## Al₃Ni in No. 47
LDA results
remark: without LO-TO splitting
highest-frequency Γ mode without LO–TO splitting: 385 cm^-1

## In₂Zn₃O₆ in No. 160, +3% biaxial (0001) strain at constant perpendicular cell length
r2SCAN0 results
theoretical Eg^dir: 3.198 eV
E(ε) − E(0): 27.02 meV atom⁻¹
mean in-plane stress (negative in compression): 10.72 GPa
experiment: unstrained In2Zn3O6 (lamellar, wurtzite-type ZnO slabs interspersed with InO3 lamella, R-3m): band gap = 2.6 eV

## GaNiCr₄S₈ in No. 216
r2SCAN results
cell parameter a: 9.915 Å
mass density: 4.041 g cm⁻³
mean nearest-neighbour distance: 2.305 Å

## BiScLu₂O₆ in No. 146
r2SCAN results
remark: without LO-TO splitting
highest-frequency Γ mode without LO–TO splitting: 610 cm^-1

## InCu₄Ca in No. 216
PBEsol results
bulk modulus K: 99 GPa

## Sc2TiZn3 in Cmmm
MACE-MPA-0 (machine-learned potential) results
bulk modulus K: 72 GPa

## LiSrSb in P4/nmm, on the lattice of LiBaSb
r2SCAN results
mean nearest-neighbour distance: 3.158 Å
mean distance between the strontium site and the 10 closest atoms: 3.584 Å

## TaLaCa₂O₆ in No. 148, (0001)-plane biaxial strain: +1.6%
MACE-MPA-0 (machine-learned potential) results
E(ε) − E(0): 6.506 meV atom⁻¹
mean in-plane stress (negative in compression): 4.286 GPa

## Sc₂Te₃ in No. 164
r2SCAN+rVV10 results
heat of formation: -1.38 eV/atom

## Mg4Sc4ZnCu in Cmmm
PBEsol results
heat of formation: -0.14 eV/atom

## AgPtTa₆ in No. 200
optB88-vdW results
heat of formation: -0.08 eV/atom

## NaK₃C₄N₄ in No. 42
LDA results
mean atomic volume: 18.7 Å³/atom

## B₄PAsSb₂ in No. 121, (001)-plane biaxial strain: -1.5%
SevenNet-l3i5 (machine-learned potential) results
E(ε) − E(0): 4.569 meV atom⁻¹
mean in-plane stress (negative in compression): -3.251 GPa

## Cd₅ZnNi₄Pd₂ in No. 139
SevenNet-0 (machine-learned potential) results
Hill-averaged shear modulus GH: 25.88 GPa
Hill-averaged Young's modulus: 72.46 GPa
highest zone-center phonon frequency of the computed cell: 209.5 cm^-1
enthalpy of mixing ΔH_mix from the P4/mmm end members PdNi₂Zn₃ and PdNi₂Cd₃: 2.972 meV atom⁻¹
Poisson's ratio (Hill): 0.400
vL (polycrystal): 4.011 km s⁻¹

## MgCN₂ in No. 12
PBEsol results
bulk modulus K: 104 GPa

## ferroelectric NbLiO₃ in No. 161, at p = 12 GPa
PBEsol+DMFT results
theoretical energy gap: 4.89 eV
experiment: NbLiO3 (R3c) at ambient pressure: band gap = 3.76 eV (powder, diffuse reflectance)